* monoclinic AlAs₃In₂ (Cm): PBE0@PBE calculated max. energy gap near E_F 1.533 eV, calculated HOMO-LUMO gap 1.533 eV
* triclinic Ge₄Si (P1̄): B3LYP calculated max. energy gap near E_F 1.335 eV, calculated HOMO-LUMO gap 1.335 eV [experiment: Ge0.8Si0.2 (alloy, Fd-3m): band gap = 0.86 eV (single crystal)]
* orthorhombic AlAs₃Ga₂ (Imm2), Bi incorporated on the As sublattice (Bi(As)) (next to 1 Al and 3 Ga), +0.75% (001) epitaxial strain, dopant fraction 1/15: HSE06@PBE calculated max. energy gap near E_F 1.452 eV, calculated HOMO-LUMO gap 1.452 eV
* MgZnSiO4 (I212121): HSE06@PBE calculated max. energy gap near E_F 5.324 eV, calculated HOMO-LUMO gap 5.324 eV
* 1T-HfS2 (P-3m1), under +3% of biaxial strain in the (0001) plane: mBJ calculated max. energy gap near E_F 1.788 eV, calculated HOMO-LUMO gap 1.788 eV [experiment: unstrained HfS2 (P-3m1): band gap = 1.96 eV]
* BeCl2 (C2/c), O substituting for Cl, 1 in 20: r²SCAN+D3(BJ) calculated max. energy gap near E_F 5.970 eV, calculated HOMO-LUMO gap 1.226 eV
* trigonal selenium (P3₁21), neutral interstitial Se (Seᵢ), cell size N_atoms = 27: PBE+D3(BJ) calculated max. energy gap near E_F 0.333 eV, calculated HOMO-LUMO gap 0.333 eV [experiment: undoped Se (grey (trigonal), P3121): band gap = 1.8 eV]
* tetragonal Al₂InN₄Y (P4̄2m), neutral missing Y atom (v(Y)), cell size N_atoms = 32: r²SCAN+rVV10 (remark: doubtful) calculated max. energy gap near E_F 0.430 eV
* MgC2 (I4/mmm), B substituting for C, 1 in 16: HSE06@PBE calculated max. energy gap near E_F 1.253 eV, calculated HOMO-LUMO gap 1.253 eV, total spin magnetic moment of the cell 1 Bohr magnetons, maximum atom-resolved spin moment 0.127 Bohr magnetons
* alpha-lithium aluminate, N incorporated on the O sublattice (N(O)), biaxially strained by -0.75% in the (0001) plane ({111} in cubic notation), substituted fraction 1/14: HSE06@PBE calculated max. energy gap near E_F 5.560 eV, calculated HOMO-LUMO gap 2.240 eV, total spin magnetic moment of the cell 1 Bohr magnetons, maximum atom-resolved spin moment 0.245 Bohr magnetons
* rhombohedral InO₃Sc (R3̄), Sn incorporated on the In sublattice (Sn(In)) (site 2 of 2), 25% Sn-doped: DFT (PBEsol) calculated max. energy gap near E_F 2.353 eV, calculated HOMO-LUMO gap 0.000 eV
* LaYTa2O8 (C2), neutral La interstitial, 24-atom cell: r²SCAN+D3(BJ)-ATM calculated max. energy gap near E_F 2.792 eV, calculated HOMO-LUMO gap 0.000 eV
* trigonal GaN₃Sc₂ (P3̄m1): HSE06 hybrid DFT calculated max. energy gap near E_F 1.900 eV, calculated HOMO-LUMO gap 1.900 eV
* monoclinic Al₃GaO₆ (Cm), neutral missing O atom (v(O)) (site 5 of 6), cell size N_atoms = 30: HSE06@PBE calculated max. energy gap near E_F 4.274 eV, calculated HOMO-LUMO gap 4.274 eV [experiment: Al3GaO6 (alloy, R-3c): band gap = 7.88 eV (film, XPS energy-loss onset)]
* MgZnO2 (R-3m), N substituting for O, 1 in 14: r²SCANh calculated max. energy gap near E_F 2.759 eV, calculated HOMO-LUMO gap 0.000 eV, total spin magnetic moment of the cell 1 Bohr magnetons, maximum atom-resolved spin moment 0.404 Bohr magnetons [experiment: MgZnO2 (alloy, P63mc): band gap = 4.5 eV (film)]
* rhombohedral IGZO (R3m), neutral missing O atom (v(O)) (next to 1 Ga and 3 In), cell size N_atoms = 28: DFT (PBE) calculated max. energy gap near E_F 0.373 eV, calculated HOMO-LUMO gap 0.298 eV [experiment: undoped InGaZnO4 (R-3m): band gap = 3.5 eV (single crystal)]
* tetragonal GeSi₉ (I4̄m2): SCAN calculated max. energy gap near E_F 0.746 eV, calculated HOMO-LUMO gap 0.746 eV
* trigonal As₂Ga₃P (P3m1): SCAN calculated max. energy gap near E_F 0.861 eV, calculated HOMO-LUMO gap 0.861 eV
* trigonal Mg₂O₃Zn (P3̄m1), Ga incorporated on the Zn sublattice (Ga(Zn)), 1 in every 4 substituted: PBE0 calculated max. energy gap near E_F 3.739 eV, calculated HOMO-LUMO gap 0.000 eV
* monoclinic Hf₃O₈Zr (P2/m), neutral missing Hf atom (v(Hf)) (site 2 of 2), cell size N_atoms = 24: r2SCAN meta-GGA calculated max. energy gap near E_F 2.991 eV, calculated HOMO-LUMO gap 0.000 eV
* trigonal Bi₂GeSb₂Te₇ (P3m1), In incorporated on the Sb sublattice (In(Sb)) (site 1 of 2), 1 in every 6 substituted: rVV10 calculated max. energy gap near E_F 0.335 eV, calculated HOMO-LUMO gap 0.335 eV
* orthorhombic zirconium titanate (Pmc2₁), N incorporated on the O sublattice (N(O)) (next to 1 Ti and 2 Zr), 1 in every 16 substituted: HSEsol calculated max. energy gap near E_F 2.288 eV, calculated HOMO-LUMO gap 2.010 eV, total spin magnetic moment of the cell 1 Bohr magnetons, maximum atom-resolved spin moment 0.595 Bohr magnetons [experiment: undoped ZrTiO4 (alloy, Pbcn): band gap = 3.65 eV (diffuse reflectance at room temperature)]
* TlAlF4 (I4/mcm): HSE06@PBE calculated max. energy gap near E_F 5.343 eV, calculated HOMO-LUMO gap 5.343 eV
* tetragonal AlInP₂ (P4̄m2): HSE06@PBE calculated max. energy gap near E_F 2.293 eV, calculated HOMO-LUMO gap 2.293 eV [experiment: In0.5Al0.5P (zincblende random alloy, F-43m): smallest direct gap = 2.6 eV (film, low-temperature optical absorption)]